DFT results

## BeFeF4 [Cmcm, orthorhombic]
HSE06 hybrid DFT results
theoretical band-gap energy: 4.3 eV

## CaSmFeO4 [Aem2]
r2SCAN+U results
crystallographic density D_x: 5.83 g cm⁻³
energy relative to competing phases: 52 meV atom⁻¹

## bismuth niobate [C2/c, monoclinic]
HSE06 hybrid DFT results
remark: with spin-orbit coupling
energy relative to competing phases: 45 meV atom⁻¹

## boron monosulfide(01-18) surface [R3m, rhombohedral]
r2SCAN+rVV10 results
remark: may be polar
surface energy σ: 1.0 J m-2

## Fe2OsAl2Si3 [P-1, triclinic]
r2SCAN meta-GGA results
crystallographic density D_x: 7.13 g cm⁻³
energy relative to competing phases: 67 meV atom⁻¹
cohesive energy (E_coh): 5.18 eV atom⁻¹

## LaMg2TaN4 [I-42m, tetragonal]
r2SCAN, harmonic results
r2SCAN-calculated lowest optical vibrational frequency at Γ (minus sign for imaginary modes): 135 1/cm
highest q = 0 phonon frequency from the analytic part of the r2SCAN dynamical matrix: 800 1/cm
lowest wavenumber of the cell-doubling phonons calculated with r2SCAN (negative if imaginary): 77 1/cm
max. imag. phonon freq. (r2SCAN, listed as negative, 0 if none): 0 1/cm
max. phonon freq. (r2SCAN): 839 1/cm
r²SCAN mean phonon frequency: 363 1/cm

## Mn2Au [I4/mmm, tetragonal]
r2SCAN meta-GGA results
E_form: -0.3 eV atom⁻¹

## MnAl12 [Im-3, cubic]
r2SCAN meta-GGA results
shear modulus μ: 66 GPa
Young's modulus E: 156 GPa

## CaBiF6 [R-3]
HSE06 hybrid DFT results
theoretical minimum direct energy gap: 4.10 eV

## LiTiVN3 [Imm2, orthorhombic]
DFT (PBEsol) results
shear modulus μ: 181 GPa
Young's modulus E: 433 GPa

## double perovskite La2MgGeO6
HSE06 hybrid DFT results
theoretical minimum direct energy gap: 6.23 eV
theoretical energy gap including spin-orbit interaction: 6.10 eV
crystallographic density D_x: 6.69 g cm⁻³
energy relative to competing phases: 3 meV atom⁻¹

## NbO2 [I41/amd]
r2SCAN meta-GGA results
bulk elastic modulus: 201 GPa
observed: NbO2 (distorted rutile (alpha), I41/a): bulk modulus = 236 GPa (single crystal, ultrasonic measurements)